beryllonite (sodium beryllium phosphate)
functional: r2SCAN+rVV10
calculated least direct gap: 6.54 eV

kagome Fe₃Sn₂ [R3̄m]
functional: r²SCAN
longitudinal speed of sound: 4.11 km/s
transverse speed of sound: 2.30 km/s
Debye temperature: 293 K

cotunnite-type calcium dihydride
functional: revPBE
volume: 12 Å³ per atom
measured: volume 12.23 Å³/atom (293 K, diffraction)

rock-salt EuSe [Fm-3m]
functional: HSE06+D3
TO phonon at Γ: 135 cm⁻¹
measured: zone-centre TO phonon 127.8 cm⁻¹ (cubic, 300 K, IR measurement)

lanthanum iron oxide perovskite [Pnma]
functional: r2SCAN0
remark: in its own antiferromagnetic order
magnetic moment: 0.0 μB per atom
measured: saturation moment per atom 0.0088 μB (orthorhombic perovskite, single crystal, in a saturating field, weak ferromagnetic moment of canted antiferromagnet, bulk)

half-Heusler LaPdBi
functional: vdW-DF3-opt2
bulk modulus: 76 GPa

skutterudite LaRu₄Sb₁₂
functional: r2SCAN0
bulk modulus: 116 GPa
measured: bulk modulus 98 GPa

LaNiC₂ (lanthanum nickel dicarbide) [Amm2]
functional: PBE+D3
longitudinal speed of sound: 6.11 km/s
transverse speed of sound: 3.49 km/s
Debye temperature: 480 K
measured: Debye temperature 450 K (orthorhombic Amm2, ceramic, calorimetric, specific heat)